compound & symmetry & system & functional & remark & volume per atom [Å³ per atom] & experimental value \\
\hline
trigonal Hf$_{2}$O & P$\bar{3}$m1, No. 164 & - & HSE06 hybrid DFT & - & 15.1 & - \\
cubic platinum ditelluride & Pa$\bar{3}$, No. 205 & - & DFT (PBEsol) & - & 23.8 & PtTe2 (P-3m1): volume 24.43 Å³/atom (diffraction) \\
trigonal WSi$_{7}$C$_{8}$ & P3m1, No. 156 & - & r2SCAN meta-GGA & - & 10.7 & - \\
rhombohedral Mo$_{5}$Al$_{2}$C$_{3}$ & R$\bar{3}$m, No. 166 & - & r2SCAN meta-GGA & - & 12.7 & - \\
rhombohedral Cd$_{2}$Hg$_{5}$S$_{4}$Se$_{3}$ & R3m, No. 160 & - & DFT (PBEsol) & - & 26.8 & - \\
C4H6N4O3Se2 & P-1 & - & CHGNet 0.3.0+D3(BJ) (machine-learned potential) & - & 10.6 & - \\
AuAg & R-3m & - & PET-OMat-S (machine-learned potential) & - & 17.8 & - \\
C5BCl2MnO5 & Fdd2 & at 3 GPa & optB88-vdW & - & 13.8 & C5BCl2MnO5 (Fdd2) at ambient pressure: volume 17.30 Å³/atom (173 K, diffraction) \\
tetragonal Zr$_{4}$Ni & I4/mmm, No. 139 & - & DFT (PBEsol) & - & 19.6 & - \\
Ga5AlN2P4 & P3m1 & - & PET-MAD-S 1.6 (machine-learned potential) & - & 17.1 & - \\
monoclinic monosilane & C2/c, No. 15 & - & rev-vdW-DF2 & doubtful: two programs disagree under rev-vdW-DF2 & 12.5 & - \\
2H delafossite silver aluminum oxide & - & +1.2% biaxial strain in the (11-20) plane & PET-OMAD-S (machine-learned potential) & - & 11.2 & unstrained AgAlO2 (P63/mmc): volume 11.09 Å³/atom (diffraction) \\
tetragonal PtAlIn & P4/nmm, No. 129 & - & rev-vdW-DF2 & - & 19.9 & - \\
NbMoCu2Al4 & C2 & - & DFT (PBEsol) & - & 14.4 & - \\
Ga4Y3N7 & R3m & - & DFT (PBEsol) & - & 14.0 & - \\
Pd4Ag5 & Immm & - & r2SCAN meta-GGA & - & 16.1 & - \\
rhombohedral SnSi$_{5}$C$_{6}$ & R3, No. 146 & -2% uniaxial strain along [0001] & PET-OMAD-S (machine-learned potential) & - & 11.0 & - \\
rhombohedral SbAl$_{6}$P$_{7}$ & R3m, No. 160 & - & DFT (PBEsol) & - & 21.6 & - \\
AlBPSb & Pm & - & PET-OMAD-S (machine-learned potential) & - & 18.8 & - \\
Ca2CuO2Cl2 & I4/mmm & - & MACE-MPA-0 (machine-learned potential) & - & 16.9 & volume 15.99 Å³/atom (diffraction) \\
orthorhombic PtRh$_{3}$Al & Imm2, No. 44 & - & HISS & - & 13.8 & - \\
trigonal CaZnTeSO$_{8}$ & P3m1, No. 156 & - & r2SCAN meta-GGA & - & 14.0 & - \\
trigonal Y$_{2}$Au$_{4}$In$_{3}$ & P$\bar{3}$m1, No. 164 & - & vdW-DF3-opt1 & - & 21.3 & - \\
Mg6Ni2Ag & P-3m1 & - & MACE-MPA-0 (machine-learned potential) & - & 17.7 & - \\
cubic Ti$_{6}$NiAl & Pm$\bar{3}$, No. 200 & - & r2SCAN meta-GGA & - & 15.7 & - \\
trigonal Cr$_{2}$PdTe$_{6}$ & P$\bar{3}$1m, No. 162 & at 2 GPa & DFT (PBEsol) & - & 23.4 & - \\
monoclinic BiSbTe$_{2}$O$_{7}$ & C2/m, No. 12 & - & DFT (PBEsol) & - & 15.8 & - \\
tetragonal Pb$_{2}$Lu$_{2}$O$_{5}$ & P4/mmm, No. 123 & - & DFT (PBEsol) & - & 16.0 & - \\
HfZr2VTe8 & P2/m & - & HSE06+D3(BJ) & - & 27.0 & - \\
orthorhombic Sr$_{4}$ZnSi$_{3}$ & Pmm2, No. 25 & - & MACE-MPA-0 (machine-learned potential) & - & 28.6 & - \\
cubic Ti$_{6}$RuBi & Pm$\bar{3}$, No. 200 & at 6 GPa & r²SCAN+SOC & - & 16.3 & - \\
monoclinic TaNbP$_{2}$ & Pc, No. 7 & - & DFT (PBEsol) & - & 15.5 & - \\